First-principles data

We ran HSE06 on Mn5P2Te2 (P-3m1) and found that its density is 5.26 g/cm³.
When RbP2ON3 (P21) is calculated with r²SCAN+rVV10, the shear modulus is 31 GPa and the Young's modulus is 80 GPa.
We ran r²SCAN+U+rVV10 on Cs3Fe2Cl9 (P-3m1) and found that its volume is 27.5 Å³ per atom. In the lab, Cs3Fe2Cl9 (P63/mmc) shows a volume of 28.79 Å³/atom (diffraction).
We ran PET-MAD, harmonic, on a structure that the potential relaxed and DFT didn't on molybdenum(VI) oxide (MoO$_{3}$) (P$\bar{1}$) and found that its lowest optical phonon at Γ (negative if imaginary) by a learned potential is 26 cm⁻¹, its highest phonon at Γ without the LO shift by a learned potential is 1013 cm⁻¹, its lowest phonon among the waves that double the cell (negative if imaginary) by a learned potential is 12 cm⁻¹, its most imaginary phonon (negative, or 0 if there is none) by a learned potential is 0 cm⁻¹, its top of the phonon spectrum by a learned potential is 1013 cm⁻¹ and its mean phonon frequency by a learned potential is 393 cm⁻¹. Experimentally, MoO3 (Pnma) has a highest zone-centre phonon of 996 cm⁻¹ (298 K, b_u Mo-O stretch, infrared).
We ran r2SCAN on Fe$_{3}$GaO$_{6}$ (Pc) and found that its formation energy is -1.76 eV per atom.
We ran r2SCAN on CaAgF4 (I4/mcm) and found that its net magnetic moment is 0.00 μB per atom.
When TlClO3 (R3m) is calculated with HSE06, the net magnetic moment is 0.00 μB per atom.
When CsAlS$_{2}$ (C2/c) is calculated with PBE, the density is 2.85 g/cm³ and the cohesive energy is 3.92 eV/atom.
When Cs$_{3}$Cu$_{3}$P$_{2}$ (R$\bar{3}$m) is calculated with r2SCAN, the net magnetic moment is 0.00 μB per atom.
We ran r²SCANh on NaAl3P2Se2 (P-4m2) and found that its computed least direct gap is 2.71 eV, its density is 2.87 g/cm³ and its energy above competing phases is 32 meV/atom.
We ran r2SCAN on K$_{5}$IO$_{6}$ (Cm) and found that its density is 3.38 g/cm³, its energy above competing phases is -102 meV/atom and its cohesive energy is 3.25 eV/atom.
When Ti4TaSi3 (I4/mcm) is calculated with r2SCAN, the formation energy is -0.74 eV per atom.
When CsHSO4 (caesium hydrogen sulphate) (P1, triclinic) is calculated with PBEsol, the volume is 16.2 Å³ per atom. When CsHSO4 (P21/c) is measured, the volume is 16.31 Å³/atom (diffraction).
We ran r²SCAN+U on Ni$_{2}$Mn$_{3}$F$_{10}$ (C2/m) and found that its volume is 12.1 Å³ per atom.
When zinc-blende magnesium selenide (F$\bar{4}$3m) is calculated with r²SCAN+rVV10, the volume is 26.1 Å³ per atom.
We ran r2SCAN on KPt(PO$_{4}$)$_{2}$ (C2/m) and found that its volume is 13.7 Å³ per atom.